Calculated properties

| formula | symmetry | system | theory | remark | result | observed |
|---|---|---|---|---|---|---|
| trigonal PbCdSnTe3 | P3m1, trigonal | +1.2% biaxial strain in the (0001) plane | PET-OMat-S (machine-learned potential) | - | V/N 32.7 Å^3/atom | - |
| hexagonal TaCu3Al2 | P6_3/mmc, hexagonal | - | DFT-r2SCAN | - | V/N 13.6 Å^3/atom | - |
| tetragonal TaNbSe8 | P422, tetragonal | - | PET-OMat-S (machine-learned potential) | - | bulk elastic modulus 51 GPa | - |
| tetragonal LaNiBi2 | P4/nmm, tetragonal | on the lattice of LaNiSb2 | MS2 | - | electronic DOS in a window of about ±0.2 eV centered on the Fermi energy 0.626 states/eV per atom | - |
| tetragonal PbSiGe6 | I-4, tetragonal | -1.5% biaxial strain in the (110) plane | DFT-r2SCAN | - | lattice parameter a 5.774 angstrom; lattice parameter c 11.41 angstrom; density 5.859 g cm⁻³; mean nearest-neighbour (NN) spacing 2.451 angstrom; minimum first-shell distance around Ge 2.406 angstrom; maximum first-shell bond length around germanium 2.662 angstrom | - |
| orthorhombic Hf3AlN2 | Immm, orthorhombic | - | SOGGA | - | electronic DOS in a window of about ±0.2 eV centered on the Fermi energy 0.294 states/eV per atom | - |
| monoclinic C4H8N2S4 | C2/m, monoclinic | - | r²SCAN+D3(BJ) | - | lowest q = 0 optical phonon frequency ν_opt (minus sign if imaginary) 37.55 cm^-1 | - |
| tetragonal Mg3CoAu2 | P4/mmm, tetragonal | - | DFT-PBEsol | - | electronic DOS in a window of about ±0.2 eV centered on the Fermi energy 0.552 states/eV per atom; G_VRH 40.16 GPa; E_VRH 106.0 GPa; C11 134.2 GPa; C12 73.18 GPa; C13 88.30 GPa | - |
| Co4Fe3Ni | P-4m2 | - | MEAM (force field) | - | V/N 11.4 Å^3/atom | - |
| reidite (ZrSiO4) | I41/a | - | DFT-PBEsol | doubtful | electron effective mass m* 3.44 m₀ | - |
| orthorhombic In3Al2P3Sb2 | Imm2, orthorhombic | +1% uniaxial strain along [100], other dimensions held | DFT-PBEsol | - | calculated minimum direct band gap 0.386 eV | - |
| MgCdRh8Zn4Sn2 | I4/mmm | - | DFT-HSE06 | - | V/N 14.6 Å^3/atom | - |
| CoNiGa2 | P4mm | - | DFT-PBEsol | - | V/N 11.7 Å^3/atom | - |
| rhombohedral Hf2Ti2NbN5 | R-3m, rhombohedral | - | DFT-r2SCAN | - | V/N 10.6 Å^3/atom | - |
| cubic MgZnC | P-43m, cubic | - | mBJ | - | electron effective mass m* 0.49 m₀ | - |
| tetragonal Fe4AlSi3 | P4/mmm, tetragonal | -2.4% biaxial strain in the (100) plane, other dimensions held | DFT-r2SCAN | - | electronic DOS in a window of about ±0.2 eV centered on the Fermi energy 0.323 states/eV per atom; strain energy 25.84 meV per atom; average in-plane normal stress (+ tensile, − compressive) -17.48 GPa | - |
| CdNiO2 | Pmmm | - | DFT-HSE06 | - | net magnetic moment μ 0.00 μB/atom | - |
| monoclinic Fe2Co5Ni5 | C2/m, monoclinic | -0.5% biaxial strain in the (010) plane | DFT-PBEsol | - | V/N 10.5 Å^3/atom | - |
| tetragonal V2Mn4GeSi | P4/mmm, tetragonal | P4/mmm order with 67% unlike pairs | r²SCAN+rVV10 | doubtful | net magnetic moment μ 0.25 μB/atom | - |
| trigonal Ta3WTi2C6 | P-3m1, trigonal | +1% uniaxial strain along [11-20] | DFT-HSE06 | - | electronic DOS in a window of about ±0.4 eV centered on the Fermi energy 0.261 states/eV per atom; strain energy 1.762 meV per atom; uniaxial tensile stress (negative in compression) 5.303 GPa | - |
| pyrite-type PdS2 | Pa-3, cubic | at 4 GPa | DFT-PBEsol | doubtful: two programs disagree under PBEsol | Im(ñ) at 589 nm 1.275 | - |
| cubic MoF6 | Im-3m, cubic | at 6 GPa | evGW0@r²SCAN | - | calculated E_gap 8.75 eV | - |
| monoclinic AlCu5 | P2/m, monoclinic | - | DFT-r2SCAN | - | V/N 11.9 Å^3/atom | - |
| monoclinic Ni2CuAuS8 | C2/m, monoclinic | - | rev-vdW-DF2 | - | calculated E_gap 0.00 eV | - |
| monoclinic Y4SnBiS2 | P2/m, monoclinic | - | DFT-PBEsol | - | bulk elastic modulus 73 GPa | - |
| triclinic CH7In3O | P-1, triclinic | - | r²SCAN+D3(BJ) | - | V/N 15.7 Å^3/atom | - |
| AgAu3Ga4O8 | R-3m | - | DFT (LDA) | doubtful: the gap is so narrow that the bands may be crossed or inverted | calculated E_gap 0.14 eV | - |
| MnFePt4Ga2 | P4/mmm | - | DFT-r2SCAN | without LO-TO splitting | ω_max(Γ) 252 cm^-1 | - |
| tetragonal CoPtNi2Cu4 | I4mm, tetragonal | - | optB88-vdW | - | electronic DOS in a window of about ±0.2 eV centered on the Fermi energy 1.155 states/eV per atom; spin polarisation near the Fermi level -60.93 %; maximum local spin moment 1.608 μB | - |
| orthorhombic LiHS | Pmc2_1, orthorhombic | - | PET-OMAD-S+D3(BJ) (machine-learned potential) | - | V/N 14.2 Å^3/atom | volume = 15.81 Å³/atom (diffraction) |
| trigonal TlCuBrI | P3m1, trigonal | - | DFT-r2SCAN | doubtful | hole effective mass (harmonic mean over directions) 0.719 m₀ | - |
| sudovikovite (PtSe2) | - | +2.25% biaxial strain in the (0001) plane | rev-vdW-DF2 | - | V/N 20.8 Å^3/atom | unstrained PtSe2 (P-3m1): volume = 20.18 Å³/atom (diffraction) |